DFT results

DFT (LDA) run on (0 0 1) HfCoSi surface (Pnma), 3.5 Å film finished: WF = 3.89 eV
EAM (force field) run on CoCu2Al3 (P3m1) (remark: doubtful: it relaxed to a cell whose proportions differ from the given one's by over 8%) finished: B_0 = 91 GPa
DFT-r2SCAN run on Rb2LaOsO6 (Fm-3m), Ba substitutional on La, 1 in 4 finished: density of states within about 0.4 eV of the Fermi energy = 0.410 states/eV per atom
DFT-r2SCAN run on MoCo2Pt, film with its surfaces parallel to the (100) planes, about 7 Å thick, with Ir for the outermost Co finished: net magnetic moment μ = 0.38 μB per atom
DFT (LDA) run on In2Al5As5Sb2 (Cm), neutral vacant Sb site (site 2 of 2), 42-atom cell, from the pure elements (remark: doubtful: it includes the strain energy of another functional's geometry) finished: formation energy = 3.44 eV
HSE06+D3(BJ) run on δ-gallium selenide (P6_3mc), Si substitutional on Ga (site 2 of 4), 1 in 24 (remark: doubtful) finished: computed largest gap near E_F = 1.536 eV; vs measured: GaSe (P63mc): band gap 2.3 eV (film, 3 layers, 77 K, scanning tunnelling spectroscopy)
DFT-r2SCAN run on Pb6Sn2Se3Te5 (Amm2), neutral Te vacancy (site 4 of 4), 32-atom cell finished: avg. 1NN radial relaxation around the defect (+ outward, − inward) = -0.183 Å, maximum atomic displacement in the host lattice = 0.614 Å
DFT (LDA) run on 3R beta-CuCNS (R3m), Ti substituting for Cu, 1 in 16 (remark: doubtful: it includes the strain energy of another functional's geometry) finished: substitution energy E_sub = 1.14 eV
DFT-r2SCAN run on (10-11) Li2CaAg2P2 surface (R-3m), 7.3 Å film finished: ionization potential = 3.46 eV
DFT-PBEsol run on CsRbNbCl4Br2 (I-4m2) finished: enthalpy of formation = -1.62 eV atom⁻¹
TM run on HfAgCuIn, film with its surfaces parallel to the (110) planes, about 14 Å thick finished: density of states within about 0.2 eV of the Fermi energy = 0.426 states/eV per atom
r2SCAN+D3(BJ)+SOC run on HfZr4C4N (I4/mmm) (remark: doubtful: it includes the strain energy of another functional's geometry) finished: enthalpy of formation = -1.30 eV atom⁻¹